Computed values

Mg₄ZnCdO₆ [Pm, no. 6]
functional: PBEsol
mean high-frequency relative permittivity: 4.019
n∞ (orientational average): 2.005

Zr₂Cu₂Zn [P4/mbm, no. 127], Hg_Zn, 1 of 6 replaced
functional: vdW-DF3-opt2
mean density of states in a window of roughly ±0.4 eV centred on EF: 0.922 states/eV per atom

CdZn₂Se₃ [Cc, no. 9], (010) facet, 12.3 Å thick film
functional: r2SCAN
calculated lowest direct band-gap energy E_dir: 1.956 eV

IrRhNiAl₃ [P3m1, no. 156], Hg_Al (next to 3 Ir, 2 Ni and 3 Rh), 1 of 18 replaced
functional: mBEEF
mean density of states in a window of roughly ±0.4 eV centred on EF: 0.488 states/eV per atom

NbMo₂Se₄Te₂, neutral V_Te in a sheet, pure-element reservoirs, 27-atom supercell
functional: HSE06
remark: doubtful: it includes the strain energy of another functional's geometry
defect formation energy: 2.11 eV

MgFeCr₄O₈ [Imm2, no. 44]
functional: r2SCAN
mean density of states in a window of roughly ±0.4 eV centred on EF: 0.093 states/eV per atom
spin polarization near the Fermi level: -98.83 %
largest single-site spin moment (m_max): 3.534 μ_B

GaAl₂Sb₃ [Cc, no. 9], (010) facet, 6.5 Å thick film
functional: HSE06
calculated lowest direct band-gap energy E_dir: 0.743 eV

Cd₂Hg₂ZnSe₂S₃ [Cm, no. 8]
functional: Stillinger-Weber (force field)
atomic volume: 25.0 Å³ per atom

Sb₂SSeTe [C2/m, no. 12], two-dimensional crystal, 1L
functional: rVV10
reciprocal of the direction-averaged inverse hole effective mass: 0.244 m0

Ag₂CrGaF₈ [Cmmm, no. 65], (010) facet, 3.8 Å thick film
functional: HISS
ionization energy: 8.91 eV

Ga₂AlB₂As₅ [Cm, no. 8], (010) facet, 3.7 Å thick film
functional: HSE06
CBM depth below vacuum: 3.80 eV

MgV₄O₁₀ [P-1, no. 2], neutral v_O (site 3 of 5), 30-site supercell
functional: B3LYP
calculated widest band gap in the vicinity of the Fermi level: 2.369 eV
calculated gap between the highest occupied and lowest unoccupied levels: 2.369 eV
net μ_spin per cell: 6 μ_B
largest single-site spin moment (m_max): 1.540 μ_B

BaMgAsF [P4/nmm, no. 129], (100) facet, 8.7 Å thick film
functional: r2SCAN
calculated lowest direct band-gap energy E_dir: 1.750 eV

CaMoO₄ [I4₁/amd, no. 141], neutral V_Ca, 48-site supercell
functional: DD-RSH-CAM
remark: doubtful
calculated widest band gap in the vicinity of the Fermi level: 3.585 eV
experiment: undoped CaMoO4 (tetragonal scheelite, I41/a): band gap = 3.79 eV (powder, UV-vis diffuse reflectance)

Pb₂Sn₂SeTe₃ [R-3m, no. 166]
functional: r2SCAN
lowest zone-center optical phonon frequency (negative if imaginary): -41.55 cm^-1

InGa₃TeSe₃ [P1, no. 1], neutral V_Ga (site 1 of 6), 32-site supercell
functional: r²SCAN+D3(BJ)
calculated gap between the highest occupied and lowest unoccupied levels: 0.000 eV

Ba2PdPH [P21/m], (100) surface, 13.0 Å film
functional: r2SCAN
ionization energy: 1.65 eV

MgZnO2 [I-42d], Ga substituting for Zn, under +0.75% of biaxial strain in the (001) plane, 1 in 8
functional: PBEsol
substitutional energy: 0.08 eV

Hf₂NbMn₃ [P4/mmm, no. 123]
functional: BEEF-vdW
mean density of states in a window of roughly ±0.4 eV centred on EF: 1.053 states/eV per atom
spin polarization near the Fermi level: -37.33 %
largest single-site spin moment (m_max): 0.755 μ_B

Ir₂O₂F₃, slab cut parallel to the (001) plane, ~11 Å thick, indexed on the ordered crystal's axes, outermost F replaced by Br
functional: LDA
remark: doubtful: the cells may be in different spin or electronic states, so their differences needn't come from the stated change
mean density of states in a window of roughly ±0.2 eV centred on EF: 0.541 states/eV per atom

HgCoC₄N₄Se₄ [P1, no. 1], P_N, 1 of 8 replaced
functional: PBEsol
remark: doubtful: the cell isn't fully relaxed
net μ_spin per cell: 6 μ_B
largest single-site spin moment (m_max): 2.246 μ_B

Mg₂FeTaO₆ [R3, no. 146], Mn_Fe, 1 of 4 replaced
functional: PBEsol+DMFT
remark: not the ground state
max. long-lived d moment (PM state): 4.715 μ_B
max. instantaneous d moment: 4.742 μ_B

Ta₂NiGe [P2₁/m, no. 11], (010) facet, 3.6 Å thick film
functional: r²SCAN+rVV10
WF: 4.24 eV

YTi6Sn4 [R-3m], (10-11) surface, 14.5 Å film
functional: HSE06
mean density of states in a window of roughly ±0.2 eV centred on EF: 0.690 states/eV per atom